Simulation summary

Formula  Space group  Case  Theory  Remark  Result  experiment
Ba<sub>4</sub>Ge<sub>3</sub>O<sub>10</sub>  I4/mmm  [110] axis strained uniaxially by -1.5%  GGA-PBEsol  -  strain energy per atom 2.367 meV/atom; tension-positive uniaxial stress -3.931 GPa  -
AgI3  R-3m  -  DFT-LDA  -  heat of formation -0.4 eV atom⁻¹  -
TiZn2  P-62m  -  HSE  -  volume per atom 15 Å^3/atom  TiZn2 (P63/mmc): volume = 15.19 Å³/atom (diffraction)
LiMn3S4F2  P-3m1  -2% uniaxial strain along [11-20]  DFT-LDA  -  magnetic moment per atom 1.2 μB/atom  -
YSbO<sub>3</sub>  R3m  at 1.5 GPa  DFT-LDA  without LO-TO splitting  highest-frequency Γ mode without LO–TO splitting 682 1/cm  -
LaSeS  Cm  -  HISS+SOC  -  computed electronic band gap 2.6 eV  -
Sr2AgAuCu2Si4  C222  -  GGA-PBEsol  -  D(E) averaged from about 0.2 eV below to about 0.2 eV above E<sub>F</sub> 0.308 states/eV per atom  -
HfMoS<sub>4</sub>  Pm  -  SCAN+rVV10  -  D(E) averaged from about 0.2 eV below to about 0.2 eV above E<sub>F</sub> 0.531 states/eV per atom  -
Ti2LiAl3  Cmmm  -  GGA-PBEsol  -  heat of formation -0.3 eV atom⁻¹  -
CaMg<sub>6</sub>Sc  P-6m2  -  r2SCAN+SOC  -  D(E) averaged from about 0.2 eV below to about 0.2 eV above E<sub>F</sub> 0.740 states/eV per atom  -
Ni<sub>2</sub>BiPTe<sub>2</sub>  Pm  -  rVV10  -  volume per atom 23 Å^3/atom  -
CaCd<sub>3</sub>F<sub>8</sub>  Pm-3m  -  GGA-PBEsol  -  maximum zone-centre vibrational frequency of the computational cell 393.9 1/cm; CaF<sub>2</sub>–CdF<sub>2</sub> mixing energy (Fm-3m endmembers as reference) 1.606 meV/atom  -
K<sub>2</sub>Li<sub>2</sub>PbO<sub>4</sub>  C2/m  -  MACE-MPA-0 (machine-learned potential)  without LO-TO splitting  highest-frequency Γ mode without LO–TO splitting 553 1/cm  -
Cd<sub>3</sub>ZnSe<sub>3</sub>Te  Pm  -  optPBE-vdW  without LO-TO splitting  highest-frequency Γ mode without LO–TO splitting 195 1/cm  -
PtAg<sub>3</sub>  Pm-3m  -  EAM (force field)  -  min. optical phonon freq. at Γ (imag. as negative) 103.0 1/cm  -
Sc<sub>2</sub>InY<sub>3</sub>N<sub>6</sub>  P-3m1  -  GAM  -  computed E<sub>g</sub> (direct) 1.088 eV  -